With AM05, we obtain for scheelite-type BaWO4 (space group I41/a) (remark: without LO-TO splitting) a highest zone-center phonon frequency of 924 cm-1. Experiment gives BaWO4 (I41/a) a highest zone-centre phonon of 924 cm⁻¹ (scheelite, tetragonal, powder, Raman).
With r2SCAN+D4, we obtain for tetragonal CaWO₄ (space group I4₁/a, #88) (remark: without LO-TO splitting) a highest zone-center phonon frequency of 926 cm-1. Measurements on it find a highest zone-centre phonon of 910 cm⁻¹ (spontaneous Raman).